Simulation summary

## PtTi3N2 (space group P6_3/mmc)
DFT (r2SCAN) results
bulk modulus K: 246 GPa

## Cu5O2(AsO4)2 (space group P-1)
hybrid DFT (HSE06) results
computed min. direct gap: 3.28 eV

## MnP-type iron(III) phosphide (space group Pnma)
DFT (r2SCAN) results
rigidity modulus: 146 GPa
modulus of elasticity in tension: 340 GPa

## Sr3Ga2O6(110) (space group I4/mmm)
DFT (r2SCAN) results
surface energy σ: 1.05 J/m^2

## manganese tetrafluoroborate (Mn(BF4)2) (space group Pnma)
r2SCAN+U results
remark: the magnetic order is undecided
net spin moment: 0.00 Bohr magnetons per atom

## Cs2MgH4 (space group I4/mmm)
DFT (r2SCAN) results
average volume per atom: 19.5 Å^3/atom
observed: Cs2MgH4 (Pnma): volume 23.59 Å³/atom (diffraction)

## aluminum fluoride oxide (AlOF) (space group Pnma)
hybrid DFT (HSE06) results
computed bandgap: 7.46 eV

## Cs2SiP2(110) (space group Ibam)
DFT (r2SCAN) results
surface energy σ: 0.14 J/m^2

## NaMnCrF6 (space group P321)
r2SCAN+U results
density: 3.49 g/cc
signed distance to the hull of all other phases (positive above): -13 meV atom⁻¹
observed: density 3.52 g/cm³ (single crystal)

## PtCrO4 (space group I4_1md)
r2SCAN+U results
formation energy per atom: -1.41 eV atom⁻¹

## diarsenic pentasulfide (As2S5) (space group Fdd2), (110)-oriented surface
r2SCAN+rVV10 results
remark: perhaps lowered by a distortion
surface energy σ: 0.29 J/m^2

## AuIn2 (space group Fm-3m), compare: elements
DFT (LDA) results
DFT-LDA atomic volume: 22.53 Å^3/atom
E_f (LDA): -0.272 eV atom⁻¹
observed: volume 22.91 Å³/atom (diffraction), formation enthalpy -18 kcal/mol (298.15 K)

## stannite copper cadmium tin sulphide (space group I-42m)
the RPA on formation and cohesion (on r2SCAN's orbitals) results
remark: from white Sn
RPA-calculated E_form: -0.54 eV atom⁻¹

## Nb5Ga3 (space group I4/mcm)
DFT (r2SCAN) results
net spin moment: 0.00 Bohr magnetons per atom

## DyFeAl4 (space group Pmma)
DFT (r2SCAN) results
density: 5.30 g/cc
signed distance to the hull of all other phases (positive above): 42 meV atom⁻¹
electronic density of states at the Fermi level N(EF): 0.37 per eV per atom

## CaFe5As3 (space group P2_1/m)
DFT (r2SCAN) results
average volume per atom: 15.2 Å^3/atom
observed: volume 14.78 Å³/atom (293 K, diffraction)

## Mn4Al3 (space group C2/m), (100) surface
DFT (r2SCAN) results
surface energy σ: 1.44 J/m^2

## Nd3Th8(01-18) (space group R-3m)
DFT (r2SCAN) results
surface energy σ: 1.05 J/m^2

## MgCrVO4 (space group Imma), (001) surface
DFT (r2SCAN) results
remark: may be polar
surface energy σ: 1.66 J/m^2

## Ti3Co5 (space group Cmmm)
DFT (r2SCAN) results
average volume per atom: 12.6 Å^3/atom

## SmHO (space group F-43m)
DFT (r2SCAN) results
formation energy per atom: -2.42 eV atom⁻¹

## rocksalt yttrium monoarsenide
DFT (r2SCAN) results
bulk modulus K: 82 GPa

## Na2LiMg(CO3)(PO4) (space group P2_1/m)
r2SCAN+U results
average volume per atom: 11.2 Å^3/atom

## MgZn2Se3 (space group Cc)
hybrid DFT (HSE06) results
computed min. direct gap: 2.73 eV
computed band gap including spin-orbit coupling: 2.60 eV
density: 4.48 g/cc
signed distance to the hull of all other phases (positive above): 11 meV atom⁻¹

## Li4Ni3Sn3Nb2O16 (space group Cm)
r2SCAN+U results
rigidity modulus: 67 GPa
modulus of elasticity in tension: 173 GPa

## SrH4P2O6 (space group P-1)
HSE06+D3 results
net spin moment: 0.00 Bohr magnetons per atom

## Ag3AuS2 (space group R-3m)
AFQMC on cohesion (with the RPA's size correction) results
atomisation energy per atom calculated with AFQMC: 3.07 eV atom⁻¹
correlation fraction of the cohesive energy (E_coh^corr/E_coh): 52 %

## FeIr8 (space group I4/mmm)
DFT (r2SCAN) results
site magnetic moment (max.): 3.07 Bohr magnetons
magnetic polarization J: 0.17 T
abs(P(EF)): 17 %
energy of the lowest non-ferromagnetic order relative to the ferromagnetic state: 103.5 meV per magnetic atom

## Sc4NiAu3 (space group P4/mmm), (104) surface, no spin
DFT (r2SCAN) results
work function Φ: 3.65 eV

## CdP2 (space group I4122)
r2SCAN+rVV10 results
net spin moment: 0.00 Bohr magnetons per atom

## GeV3O9 (space group Cc)
r2SCAN+U results
density: 3.57 g/cc
signed distance to the hull of all other phases (positive above): 59 meV atom⁻¹

## CeB2C (space group R-3m)
DFT (r2SCAN) results
site magnetic moment (max.): 0.61 Bohr magnetons
magnetic polarization J: 0.00 T
abs(P(EF)): 0.00 %
energy of the lowest non-ferromagnetic order relative to the ferromagnetic state: -10 meV per magnetic atom